CsTbCdSe3 (space group Cmcm) was studied in revPBE, where its a-axis lattice constant equals 4.367 Å, its lattice constant b equals 16.820 Å and its unit cell dimension c equals 11.373 Å. Measurements on it find a = 4.261, b = 15.832, c = 11.11 Å (153 K, diffraction, on the paper's own axes).
Within revTPSS, terbium tetraboride (space group P4/mbm) is found to have a volume of 10 A^3/atom. In experiments on it, the volume is 10.25 Å³/atom (diffraction).
Within revPBE, CaSnO3 (space group Pnma) is found to have an aggregate shear modulus of 74.8 GPa, a Young's modulus (isotropic average) of 189 GPa, a ν (polycrystalline) of 0.265, a second-order elastic constant C11 of 251 GPa, a second-order elastic constant C12 of 81.0 GPa and a second-order elastic constant C13 of 91.9 GPa. Measurements on CaSnO3 (Pnma) find a shear modulus of 89.3 GPa (powder, ultrasonic interferometry).
sylvanite (AgAuTe₄) was studied in r2SCAN+D3 (remark: the same as without the splitting, since it is a metal in r²SCAN+D3), where its highest vibrational frequency at Γ including longitudinal-transverse optical splitting equals 173 1/cm.
Within G0W0 from r2SCAN, plus r2SCAN's shift by spin-orbit coupling, B₆Ca₁₀Ge₁₆O₅₁ (space group Pba2) (structure from r2SCAN relaxation) is found to have a calculated smallest direct band-gap energy Eg,dir of 6.20 eV.
Within r2SCANh, roquesite (copper indium sulfide) is found to have a Debye temperature of 291 K. Measurements on CuInS2 (I-42d) find a Debye temperature of 273 K (T -> 0 K).
Within HLE17, AsSe₂Tl (space group P2₁/c) (after r2SCAN+rVV10 structural relaxation) is found to have a calculated electronic band gap of 1.3 eV.
rock-salt calcium selenide (space group Fm-3m) (after r2SCAN+rVV10 structural relaxation) was studied in G0W0 from r2SCAN, where its calculated electronic band gap equals 4.0 eV. Experiment gives CaSe (Fm-3m) a band gap of 3.85 eV.
Within BEEF-vdW, vaesite (nickel disulfide) is found to have a bulk modulus K of 81 GPa. Experiment gives NiS2 (Pa-3) a bulk modulus of 109 GPa (vaesite, linear P-V fit to 4 GPa, static compression).
beta-strontium cyanamide (space group R-3m) was studied in r2SCAN-L, where its a-axis lattice constant equals 3.967 Å and its unit cell dimension c equals 15.064 Å. Experimentally, it has a = 3.973, c = 15.028 Å (293 K, diffraction).
BrCsI₂Pb (space group Pnma) was studied in B3LYP, where its a-axis lattice constant equals 9.241 Å, its lattice constant b equals 11.974 Å and its unit cell dimension c equals 8.915 Å.
CaAl₂Si₂O₇(OH)₂·H₂O (space group Cmcm) was studied in optB86b-vdW, where its volume equals 9 A^3/atom. Experiment gives it a volume of 8.89 Å³/atom (296 K, diffraction).